When a substitutional Ta impurity at the Ca site (next to 6 Ge) in CaInGe (P6_3/mmc) (dopant: Ta, 6.25%) is calculated with r²SCAN+SOC, the density of states N(E) averaged over approximately EF ± 0.4 eV is 0.275 states/eV per atom.

When the (010) surface plane of Be2ZnSe3 (Cc) (d_slab = 11.3 Å) is calculated with optB86b-vdW (remark: doubtful: it includes the strain energy of another functional's geometry), the γ_surf is 0.63 J m⁻².

When γ-Li3PS4 is calculated with LDA, the calculated width of the largest electronic gap close to EF is 2.660 eV and the calculated E_LUMO − E_HOMO is 2.660 eV.

We ran r²SCAN+rVV10 on Pt substituting for Au (next to 2 Br) in Au4FBr3 (Cmm2) (1 in 16) (remark: doubtful) and found that its net spin magnetic moment per cell is 0.333 Bohr magnetons and its largest local magnetic moment (spin contribution) is 0.120 Bohr magnetons.

When Heusler TiCo2Al (Fm-3m) is calculated with LDA, the density of states N(E) averaged over approximately EF ± 0.4 eV is 0.812 states/eV per atom and the largest local magnetic moment (spin contribution) is 0.000 Bohr magnetons. Experimentally, it has an ordered moment of 0.35 μB (for Co).

We ran LDA on the (11-20) surface plane of B4P2AsSb (R3m) (d_slab = 6.7 Å) (remark: doubtful: it includes the strain energy of another functional's geometry) and found that its γ_surf is 1.61 J m⁻².

We ran MACE-MPA-0 (machine-learned potential) on PtPdNi2Si2Ge2 (Pm) and found that its G_Hill is 57.17 GPa, its Hill-averaged Young's modulus is 151.0 GPa, its maximum phonon frequency at Γ (simulation cell) is 354.9 cm-1, its alloy formation enthalpy from the Pm parent compounds PtPdNi2Ge4 and PtPdNi2Si4 is 10.25 meV/atom, its Voigt-Reuss-Hill Poisson ratio ν_VRH is 0.321 and its longitudinal wave velocity of the polycrystalline aggregate is 4.913 km/s.

We ran HSE06 on a substitutional Sn impurity at the As site in ordered YAs0.25Sb0.75 (Cmmm) (substitution level 1/4) (remark: doubtful: it includes the strain energy of another functional's geometry) and found that its ΔE_sub is 2.31 eV.

When the (010) surface plane of BaAgVTe3 (P2_1/m) (d_slab = 8.5 Å) is calculated with HISS, the calculated E_gap is 0.46 eV.

When a substitutional F impurity at the O site (next to 2 Pt) in Ca2PtO4 (Pbam) (substitution level 1/16) is calculated with GAM (remark: doubtful: it includes the strain energy of another functional's geometry), the ΔE_sub is -1.36 eV.

We ran r²SCAN on a substitutional Sn impurity at the Ga site (site 1 of 3) in ordered Ga0.5Al0.5As (P3m1) (substitution level 1/12) and found that its lattice constant a is 4.028 Å, its unit-cell edge length c is 19.81 Å, its average of the 4 shortest interatomic distances from the doping site is 2.628 Å and its change in average atomic volume is 1.596 %.

When a substitutional Ir impurity at the Co site (site 1 of 2) in YCo3O6 (C2/m) (substitution level 1/9) is calculated with optB88-vdW (remark: doubtful: it includes the strain energy of another functional's geometry), the ΔE_sub is 2.00 eV.

When a substitutional Bi impurity at the Mg site in chalcopyrite MgSiAs2 (I-42d) (substitution level 1/16) is calculated with r²SCAN, the ΔE_sub is 3.21 eV.

We ran PBEsol on a neutral Zr antisite on the Y site (site 2 of 3) in Y5ZrSb6 (C2/m) (36-atom supercell) and found that its density of states N(E) averaged over approximately EF ± 0.4 eV is 0.329 states/eV per atom.

We ran PBEsol on the (110) surface plane of ScTaRuFe (F-43m) (d_slab = 4.4 Å) and found that its average nearest-neighbor distance ⟨dNN⟩ is 2.480 Å, its geometric slab thickness excluding atomic radii is 2.754 Å and its minimum interatomic distance is 2.405 Å.

When a substitutional vanadium impurity at the Ti site in Ti2MoCo (Fm-3m) (substitution level 1/16) is calculated with HSE06, the density of states N(E) averaged over approximately EF ± 0.4 eV is 0.455 states/eV per atom.